compound, symmetry, case, theory, remark, result, measured
RaSr2F6 (radium strontium fluoride), "I4/mmm, no. 139", "(1 0 0) surface, 8.4 Å film", r2SCAN+rVV10, -, electron affinity 0.70 eV, -
SnSSe, "F-43m, no. 216", "(1 1 0) surface, 9.4 Å film", HISS, -, theoretical minimum direct band gap 1.646 eV, -
L12 Ni3In, -, -, MS-PBEl, -, DOS within ~0.4 eV of E_F 0.679 states/eV per atom; DOS spin polarization near E_F -47.98 %; maximum spin magnetic moment on a single atom 0.372 μ_B, -
Mg2PdNi, P4/mmm, "Co substituting for Ni, 25% Co", PBEsol, -, a-axis length 4.282 Å; unit-cell edge length c 3.177 Å; mean dopant-site bond length (CN = 12) 2.781 Å; per-atom volume change ΔV/V_0 -0.396 %, -
Rh2CuAl3 intermetallic, "P4/mmm, no. 123", "(1 1 0) surface, 8.3 Å film", PET-OMat-S (machine-learned potential), -, surface energy σ 1.49 J/m², -
MgScPtCu intermetallic, "F-43m, no. 216", "neutral copper monovacancy (VCu), 32-atom cell, from the pure elements", PBEsol, -, defect formation energy 0.36 eV, -
LaPtGe3 (lanthanum platinum germanide), "P2/m, no. 10", "aluminum replacing germanium (AlGe) (site 2 of 3), 8.33% Al", r²SCAN, -, a-axis length 4.336 Å; b-axis length 4.297 Å; unit-cell edge length c 11.49 Å; mean dopant-site bond length (CN = 5) 2.640 Å; per-atom volume change ΔV/V_0 0.034 %, -
gold (Au), "R-3m, no. 166", -, EAM (force field), -, volume per atom 17.0 Å3/atom, "Au (Fm-3m): volume = 16.88 Å³/atom (293 K, diffraction)"
Ga4Se3S, P-6m2, "neutral Ga-on-Se antisite (site 3 of 3), 48-atom cell", rVV10, "doubtful: the moment doesn't fit the electron count, so bands are partly filled on this k-mesh", net spin magnetisation per cell 0.750 μ_B; maximum spin magnetic moment on a single atom 0.106 μ_B, -
HfMoSb4 (hafnium molybdenum antimonide), "Cm, no. 8", "neutral antimony interstitial (Sb_{i}), 48-atom cell, from the pure elements", PET-OMat-S (machine-learned potential), -, defect formation energy 3.50 eV, -
TiSbTe, "Immm, no. 71", -, PET-MAD-S 1.6 (machine-learned potential), -, volume per atom 23.5 Å3/atom, -
Pb2AuI7 (lead gold iodide), "P-1, no. 2", -, PBE0, -, theoretical gap between the highest occupied and lowest unoccupied levels 2.358 eV, -
Pb2STe, C2/m, "(001) surface, 21.5 Å film", r²SCAN, -, electron affinity 3.48 eV, -
Ti2CrCo intermetallic, "P4/mmm, no. 123", "neutral titanium monovacancy (VTi), 32-atom cell", PBEsol, -, DOS within ~0.4 eV of E_F 1.064 states/eV per atom; DOS spin polarization near E_F 1.09 %; net spin magnetisation per cell 2.976 μ_B; maximum spin magnetic moment on a single atom 0.793 μ_B, -
CrB4, Pnnm, "(001) surface, 4.2 Å film", PBEsol, -, DOS within ~0.2 eV of E_F 0.489 states/eV per atom; DOS spin polarization near E_F -1.96 %; maximum spin magnetic moment on a single atom 0.779 μ_B, -
Ge3As2P, C2/m, -, r2SCAN+D3(BJ), -, theoretical maximum gap around the Fermi energy 0.668 eV; theoretical gap between the highest occupied and lowest unoccupied levels 0.668 eV, -
ScInGa2O6 (scandium indium gallium oxide), "Cm, no. 8", "neutral gallium monovacancy (VGa) (4-fold site), 30-atom cell", HSE06, -, theoretical maximum gap around the Fermi energy 2.541 eV; theoretical gap between the highest occupied and lowest unoccupied levels 2.541 eV; net spin magnetisation per cell 3 μ_B; maximum spin magnetic moment on a single atom 0.845 μ_B, -
Ge15C, P1, "neutral F interstitial, 32-atom cell", r²SCAN, -, DOS within ~0.4 eV of E_F 0.137 states/eV per atom, -
dipotassium pentaselenide (K2Se5), "C2/m, no. 12", "(0 1 0) surface, 12.4 Å film", GW (G₀W₀@r2SCAN), -, theoretical minimum direct band gap 2.163 eV, -
SrMg2Zn2In2 intermetallic, "R-3m, no. 166", "(11-20) surface, 11.5 Å film", HSE06, doubtful, DOS within ~0.2 eV of E_F 0.368 states/eV per atom, -
Zr2TiMoC4 (zirconium titanium molybdenum carbide), "C2/m, no. 12", "neutral zirconium-on-titanium antisite defect (ZrTi), 32-atom cell, from the pure elements", HSE06, doubtful: it includes the strain energy of another functional's geometry, defect formation energy 0.10 eV, -
zinc blende beryllium polonide, -, "(1 1 0) surface, 8.2 Å film", LAK, -, electron affinity 2.92 eV, -
Sr2CdPAs, "Cmc21, no. 36", "(1 1 0) surface, 12.6 Å film", MS0, -, theoretical minimum direct band gap 0.899 eV, -
CaY2AlO, P4/mmm, -, LDA, -, DOS within ~0.4 eV of E_F 0.453 states/eV per atom, -